r2SCAN gives Ir$_{3}$Pb$_{2}$SrO$_{11}$ in Pn$\bar{3}$ (remark: the magnetic order is undecided) a magnetic moment of 0.02 μB/atom. r2SCAN predicts that the (01-15) surface of W7Mo in R-3m has a work function of 4.27 eV. r2SCAN gives TlZnB5O10 in P21/c a volume of 9.1 Å³/atom. r2SCAN predicts that Au$_{14}$Y$_{6}$Cs in P4/mmm has a volume of 23.0 Å³/atom. r2SCAN predicts that Hg$_{9}$Au$_{2}$PtPd$_{6}$ in Cmmm has a density of 15.60 g/cm³, an energy above competing phases of 72 meV/atom, a cohesive energy of 2.42 eV/atom and a states at Fermi level of 0.29 per eV per atom. r2SCAN predicts that the Nb$_{2}$SiB$_{2}$(0 0 1) surface in Pmmn has an adsorption energy of whole H2O in r2SCAN of -0.12 eV. HSE06 predicts that GdSr$_{3}$B$_{3}$N$_{6}$ in R$\bar{3}$m has a computed least direct gap of 3.61 eV and a computed band gap with spin-orbit coupling of 3.29 eV. HSEsol predicts that Ag16PbMg7Ge8Se32 in P1 has a formation energy of -0.52 eV/atom. HSEsol gives Ba$_{2}$Na$_{2}$KH$_{5}$Br$_{2}$ in I4/mmm a volume of 21.2 Å³/atom. r2SCAN predicts that AlCo$_{5}$B$_{4}$ in Pmmm has a density of 6.93 g/cm³, an energy above competing phases of 172 meV/atom, a cohesive energy of 5.36 eV/atom and a states at Fermi level of 0.43 per eV per atom. r2SCAN gives the MnLiS$_{2}$(1 1 $\bar{1}$) surface in C2/m a surface energy of 0.31 J/m2. r2SCAN+rVV10 predicts that Sn$_{4}$Pd$_{2}$CdCaO$_{12}$ in Pmmm has a volume of 12.5 Å³/atom. HSEsol gives ordered Ga$_{0.5}$Al$_{1.5}$O$_{3}$ in R3 a magnetic moment of 0.00 μB/atom. r2SCAN predicts that Sc2TeSe2 in Fdd2 has an electronic permittivity by r2SCAN of 9.79. When Rb2Te3 (Pnma) is measured, the volume is 40.83 Å³/atom (diffraction). r2SCAN+rVV10 predicts that Rb$_{2}$Te$_{3}$ in Cmc2$_{1}$ has a volume of 40.5 Å³/atom. r2SCAN predicts that interstitial H in YLiTe$_{2}$ in R$\bar{3}$m has a binding energy of one added H atom of -1.61 eV, a volume that one added H atom takes up of -4.6 Å³ and a change of the cell's net moment with one H atom added of 0.00 μB. Experimentally, VB (Cmcm) has a resistivity of 35 μΩ cm (approximate). r2SCAN gives CrB-type VB in Cmcm a resistivity at 300 K of 10.1 μΩ cm. r2SCAN predicts that Ti$_{3}$Ge$_{2}$N$_{4}$ in P$\bar{3}$m1 has a volume of 13.3 Å³/atom. r2SCAN+rVV10 predicts that Sr3LaSbTe3 in P4/mmm has a bulk modulus of 42 GPa. r2SCAN gives HfCa$_{2}$O$_{4}$ in Pbam a formation energy of -3.53 eV/atom. r2SCAN gives TlFeNi$_{2}$ in P4/nmm (remark: the magnetic order is undecided) a largest atomic moment of 2.93 μB, a magnetisation of 0.72 T, a size of the spin polarisation at Fermi level of 40 % and a lead of parallel spins over the best other order of 1 meV per magnetic atom. r2SCAN predicts that CoVB$_{2}$O$_{6}$ in R$\bar{3}$ has a density of 4.28 g/cm³, an energy above competing phases of 40 meV/atom and a cohesive energy of 6.17 eV/atom. r2SCAN predicts that Al$_{3}$Fe$_{2}$ in C2/m has a spin polarisation of the current, negative for the minority spin of 0.00 %, a lowest plasma frequency of any direction of 1.85 eV, a highest plasma frequency of any direction of 3.66 eV, a resistivity times mean free path of 19.7 10⁻¹⁶ Ω m², a resistivity times mean free path, along the best axis of 10.7 10⁻¹⁶ Ω m² and a resistivity times mean free path, along the worst axis of 42.3 10⁻¹⁶ Ω m². r2SCANh predicts that GaSiS$_{3}$ in P1 has a computed least direct gap of 3.85 eV, a density of 2.82 g/cm³ and an energy above competing phases of 88 meV/atom.